Simulation summary

| crystal | symmetry | case | method | energy of formation [eV/atom] | experimental value |
|---|---|---|---|---|---|
| Sr2CoReO6 | P21/c | - | r2SCAN | -2.34 | - |
| Ba2FePtO6 | R-3m | - | r2SCAN | -1.98 | - |
| tetragonal Ru₂LaB₂ | I4/mmm, No. 139 | - | r2SCAN | -0.53 | - |
| orthorhombic Cd₃Ru₄Mg₁₂Sm₅ | Cmmm, No. 65 | - | r2SCAN | -0.14 | - |
| tetragonal La₂CsBr₄Cl | P4/mbm, No. 127 | - | HSE06+D3 | -2.09 | - |
| rhombohedral Os₂Sr₃O₉ | R3̄m, No. 166 | - | PBE | -1.92 | - |
| cubic K₃BF₆ | Fm3̄m, No. 225 | - | r2SCAN+rVV10 | -2.86 | - |
| tetragonal Y₄CAsS₂ | I4/mmm, No. 139 | - | r2SCAN | -1.72 | - |
| monoclinic TiFe₂NiO₆ | Pc, No. 7 | - | r2SCAN+U | -2.06 | - |
| Cs2UI4Br2 | I4/mmm | - | r2SCAN+rVV10 | -1.58 | - |
| monoclinic Mn₁₆O₃₁ | Cm, No. 8 | - | r2SCAN+U | -1.80 | - |
| triclinic GaLiTeO₅ | P1̄, No. 2 | - | r2SCAN | -1.60 | - |
| NaTlAg2F6 | P21/c | - | r2SCAN+rVV10 | -1.89 | - |
| tetragonal Rh₆Ru₄Li₅Si₅ | I4/mmm, No. 139 | - | PBE | -0.63 | - |
| Cr2As | P4/nmm | - | PBE | -0.05 | - |
| trigonal Gd₂CF₂ | P3̄m1, No. 164 | - | HSE06 | -2.45 | - |
| rhombohedral Co₄MnTiSi₂ | R3̄m, No. 166 | - | r2SCAN | -0.58 | - |
| tetragonal Be₂Rh₂Th | I4/mmm, No. 139 | - | PBE | -0.68 | - |
| orthorhombic PtVNb₂ | Ama2, No. 40 | - | PBE | -0.39 | - |
| cubic europium sulfide | Pm3̄m, No. 221 | - | r2SCAN | -2.12 | EuS (Fm-3m): formation enthalpy -106.7 kcal/mol (298 K) |
| cubic bismuth monotelluride | Fm3̄m, No. 225 | - | PBE | -0.07 | BiTe (P-3m1): formation enthalpy -34 kJ/mol (298 K, EMF of concentration cells) |
| orthorhombic RhNbSi | Pnma, No. 62 | - | r2SCAN | -0.93 | - |
| triclinic Ti₃Li₄O₇ | P1, No. 1 | - | r2SCAN+U | -2.87 | - |
| monoclinic W₃S₁₄ | C2, No. 5 | nonmagnetic calculation | r2SCAN+rVV10 | -0.43 | - |